Computed values

- C4H12F4O2S2Sn2 [P-1, no. 2], P = 4.5 GPa: rVV10 atomic volume 9.6 Å^3/atom
- LuNi5 [P6/mmm, no. 191]: GGA-PBEsol a-axis length 4.760 Å, unit cell dimension c 3.896 Å, D_calc 10.17 g/cc, average nearest-neighbor distance ⟨dNN⟩ 2.443 Å, minimum distance from Lu to its nearest neighbors 2.748 Å, maximum distance from Lu to its first-shell neighbors 3.076 Å [experiment: a = 4.834, c = 3.969 Å (diffraction)]
- Ca2Au4AgSn3 [P-4m2, no. 115]: HSE formation energy from the elements -0.44 eV atom⁻¹
- Fe6GaTl [P4/mmm]: LAK (remark: doubtful: it includes the strain energy of another functional's geometry) formation energy from the elements 0.27 eV atom⁻¹
- MnCo [Pm-3m, no. 221], [001] axis strained uniaxially by +1.5%: MACE-MPA-0 (machine-learned potential) atomic volume 11.9 Å^3/atom
- C16H12N8Se2 [P-1, no. 2], P = 3 GPa: r²SCAN+D3(BJ) atomic volume 9.1 Å^3/atom
- Mn2RuGa [P4/mmm, no. 123], P = 4 GPa: SCAN calculated bandgap 0.00 eV
- Tl2BaCd2Se4 [C2/m, no. 12], lattice parameters set to Cs2BaCd2Se4 values: GGA-PBEsol calculated bandgap 1.57 eV